Calculated properties

When copper metaborate B2CuO4 is calculated with revPBE+D3, the optical dielectric constant is 4.89. We ran revTPSS on fluorite-type H2Ti and found that its ΔHf is -0.5 eV atom⁻¹. In the lab, it shows a formation enthalpy of -130.3 kJ/mol (reaction calorimetry with H2 gas at 323 K). We ran rev-vdW-DF2 on scheelite-type F4LiLu and found that its lattice parameter a is 5.147 Å and its c-axis lattice parameter is 10.584 Å. When it is measured, a = 5.13, c = 10.55 Å. We ran r2SCANh on B1 BaSe and found that its highest zone-centre mode frequency (LO/TO splitting included) is 173 cm^-1 and its ωLO(q → 0) is 173 cm^-1. Measurements on it find a zone-centre LO phonon of 156 cm⁻¹. We ran r2SCAN+D4 on InTe [Fm-3m, No. 225] and found that its lattice parameter a is 6.201 Å. When InTe (Fm-3m) is measured, a = 6.177 Å (298 K). We ran PBEsol on hauerite (MnS2) and found that its ΔHf is -0.6 eV atom⁻¹. As measured, it has a formation enthalpy of -223.8 kJ/mol (hauerite, 298 K). When 8H hexagonal perovskite Ba4LiO12Ta3 is calculated with BLYP, the lattice parameter a is 5.907 Å and the c-axis lattice parameter is 19.535 Å. Measurements on Ba4LiO12Ta3 (P63mc) find a = 5.802, c = 19.085 Å (diffraction). We ran r2SCAN+rVV10 on α-Mg2O4Si and found that its C33 is 340 GPa, its C44 is 85.7 GPa and its C66 is 72.1 GPa. When ErPt3 [Pm-3m] is calculated with rev-vdW-DF2, the volume per atom is 17 Å^3/atom. In experiments on it, the volume is 16.63 Å³/atom (diffraction). When B3Cd4O10Y [Cm, No. 8] is calculated with HSE06, the volume per atom is 12 Å^3/atom. Experimentally, it has a volume of 11.94 Å³/atom (293 K, diffraction). When hexagonal GaMnPt is calculated with revPBE+D3, the volume per atom is 14 Å^3/atom. Experimentally, it has a volume of 15.08 Å³/atom (diffraction). We ran OFR2 on Ir and found that its net magnetic moment μ is 0.0 μ_B/atom. When KP3Si2 [C2/c, No. 15] is calculated with r2SCAN, the volume per atom is 23 Å^3/atom. As measured, KP3Si2 (C2/c) has a volume of 22.44 Å³/atom (296 K, diffraction). When As2CuO4 [P42/mbc, No. 135] is calculated with HSEsol, the net magnetic moment μ is 0.1 μ_B/atom. As measured, As2CuO4 (P42/mbc) has a saturation moment per atom of 0.15 μB (tetragonal trippkeite (schafarzikite type), 1.85 K, SQUID magnetization). When 1T-PtS2 is calculated with r2SCAN+rVV10, corrected for spin-orbit coupling, the ΔHf is -0.4 eV atom⁻¹. When PtS2 (P-3m1) is measured, the formation enthalpy is -108.8 kJ/mol. When Mn4Nb2O9 [P-3c1, No. 165] is calculated with r2SCAN+D4, the calculated band gap Eg is 2.0 eV. We ran optB88-vdW on c-Zr3N4 [I-43d] and found that its volume per atom is 11 Å^3/atom. When it is measured, the volume is 10.94 Å³/atom (diffraction). When Al2CuO4 [Fd-3m, No. 227] is calculated with PBE0, the calculated Eg^dir is 3.65 eV. We ran r2SCANh on KF [Fm-3m] (remark: of the electrons alone, at long wavelengths) and found that its optical index n is 1.38 and its birefringence is 0.000. Measurements on it find a refractive index of 1.352 (cubic). We ran r2SCAN0 on BaHo2ZnO5 [Pnma] (remark: 4f levels left out) and found that its calculated band gap Eg is 5.8 eV. We ran r2SCAN0 on alunite (Al3H6KO14S2) and found that its C33 is 70.9 GPa, its C44 is 45.2 GPa and its C66 is 74.3 GPa. When hexagonal Br3La is calculated with B3LYP, the lattice parameter a is 8.312 Å and the c-axis lattice parameter is 4.528 Å. As measured, Br3La (P63/m) has a = 7.97, c = 4.51 Å (Y(OH)3 type). We ran vdW-DF2 on K2S5Sn2 [C2/c, No. 15] and found that its lattice parameter a is 11.545 Å, its b-axis length is 7.895 Å, its c-axis lattice parameter is 11.990 Å and its angle between the a and c axes is 107.83 °. When C2LuNi [Amm2, No. 38] is calculated with BEEF-vdW, the lattice parameter a is 3.478 Å, the b-axis length is 4.502 Å and the c-axis lattice parameter is 6.004 Å. When it is measured, a = 3.447, b = 4.473, c = 5.979 Å (orthorhombic CeNiC2-type, Amm2 setting, powder XRD, on the paper's own axes).